| Compound | Symmetry | Method | Result | measured |
|---|---|---|---|---|
| LaNbSn intermetallic | P4/nmm | DFT (r2SCAN) | R at λ = 450 nm 48 %; R at λ = 550 nm 54 %; R at λ = 633 nm 52 %; R at λ = 650 nm 52 % | - |
| cementite-type Co3C | - | DFT (r2SCAN) | slope of ln(magnetic moment) vs. ln(volume) 1.00; bulk modulus B 249 GPa | bulk modulus 237 GPa (synchrotron XRD in a diamond anvil cell) |
| Sc3VNi12 | P4/mmm | DFT (r2SCAN) | mean Sc Bader volume 9.2 Å3; mean V Bader volume 9.2 Å3; mean Ni Bader volume 12.9 Å3 | - |
| Se4 Si1 Sn2 | P21/c | r2SCAN+rVV10 | shortest Si–Se distance 2.27 Å; shortest Sn–Se distance 2.77 Å | - |
| CsCl-type LaCd | Pm-3m | DFT (r2SCAN) | small-sphere absorption in water over the 400–700 nm range 23 μm²/μm³; small-sphere absorption in water over the 700–1350 nm range 5.6 μm²/μm³ | - |
| La2C (lanthanum carbide) | R-3m | r2SCAN+rVV10 | La 5d PDOS at E_F (states/eV/La atom) 0.65; La 4f PDOS at E_F (states/eV/La atom) 0.059; C 2p PDOS at E_F (states/eV/C atom) 0.087 | - |
| BaLu2CoO5 (barium lutetium cobalt oxide) | Pnma | r2SCAN+U | energy above hull (E_hull) 1 meV per atom; theoretical density 8.72 g/cm³ | - |
| MgAlTiS4 (magnesium aluminum titanium sulfide) | Imma | DFT (r2SCAN) | mean Mg Bader volume 6.4 Å3; mean Al Bader volume 4.8 Å3; mean Ti Bader volume 9.9 Å3; mean S Bader volume 28.9 Å3 | - |
| SmCoH6 (samarium cobalt hydride) | R-3m | DFT (r2SCAN) | magnitude of the H quadrupole coupling constant 0.075 MHz; H NQR frequency ν_NQR (highest line) 0.063 MHz | - |
| Cs1 H1 O7 Si3 | P212121 | DFT (r2SCAN) | 2p orbital population per O atom (occupied states) 5.2; occupied O 2p band center relative to the valence band maximum -2.95 eV | - |
| C2 Cl3 Cs2 N1 O5 Ru1 | P-1 | r2SCAN with spin–orbit coupling | spin-splitting energy ΔE (VB) 0.00 meV; valence-band spin-splitting coefficient α 0.00 eV Å; magnitude of the conduction-band spin splitting 0.00 meV; spin-splitting parameter α of the conduction band 0.00 eV Å | - |
| Se1 Te1 Ti1 | P2/m | r2SCAN+rVV10 | EFG tensor eigenvalue V_zz for Te 11.7 ×10²¹ V/m²; Te quadrupolar asymmetry parameter η_Q 0.82; EFG tensor eigenvalue V_zz for Se -4.46 ×10²¹ V/m²; Se quadrupolar asymmetry parameter η_Q 0.58 | - |
| Cs3Au2Br7 (cesium gold bromide) | I4/mmm | r2SCAN+rVV10 | average Cs Bader charge 0.85 e; average Au Bader charge 0.43 e; average Br Bader charge -0.49 e | - |
| CrSiTe4 | C2/m | r2SCAN+rVV10 | V/N 26.5 Å3/atom | - |
| Pd5In2Ge (palladium indium germanide) | Pbam | DFT (r2SCAN) | average Pd Bader charge -0.39 e; average In Bader charge 0.75 e; average Ge Bader charge 0.43 e | - |
| BiO2 | Pmc21 | DFT (r2SCAN) | VB1–VB2 splitting 0.06 eV | - |